| Crystal | Space group | Theory | Result | experimental value |
|---|---|---|---|---|
| pyrite-type RhTe₂ | - | r²SCAN+rVV10 | formation energy from the elements -0.46 eV atom⁻¹ | - |
| Ba₂YInSe₅ | Cmc2₁, no. 36 | r2SCAN | atomic volume 30.4 Å³/atom | volume 29.37 Å³/atom (153 K, diffraction) |
| GdPt₂Cd₇ | Pmmm, no. 47 | r2SCAN | calculated density 9.58 g/cm³; atomisation energy per atom 2.57 eV atom⁻¹; DOS(E_F) 0.366 per eV per atom | - |
| Mn₂Rh₄AlSi | P4/mmm, no. 123 | PBE | formation energy from the elements -0.64 eV atom⁻¹ | - |
| BaSrBe₄P₄ | C2/m, no. 12 | r2SCAN | atomic volume 17.5 Å³/atom | - |
| Cs₂TlBiBr₆ | P3̄m1, no. 164 | r²SCAN+rVV10 | calculated density 4.62 g/cm³; energy above the convex hull of competing phases 45 meV atom⁻¹; atomisation energy per atom 2.89 eV atom⁻¹ | - |
| Gd2OsO7 | P-1 | a learned potential, on a structure that the potential relaxed and DFT didn't | mean atomic volume of the structure optimised with a machine-learned potential and not with DFT 14.03 Å³/atom; formation energy from a machine-learning potential on its own relaxed structure without DFT relaxation -2.285 eV atom⁻¹; machine-learned force field energy above the hull of competing phases (MLFF-optimised geometry, not optimised by DFT) 89 meV atom⁻¹ | - |
| Hg₂TeBr₆ | P1, no. 1 | r²SCAN+rVV10, from the elastic constants | polycrystalline longitudinal sound velocity 1.81 km s⁻¹; v_t (polycrystal) 0.93 km s⁻¹; elastic Debye temperature 89 K | - |
| Pa₃Os₂RhP₃ | P3m1, no. 156 | r2SCAN | atomic volume 18.2 Å³/atom | - |
| NaTaWS₄ | Pmma, no. 51 | r2SCAN | B_0 62 GPa | - |
| CsCaCo2O6 | Fm-3m | r2SCAN | formation energy from the elements -1.24 eV atom⁻¹ | - |
| K₂SnF₆ | Fm3̄m, no. 225 | PBE | theoretical smallest direct gap 5.40 eV | - |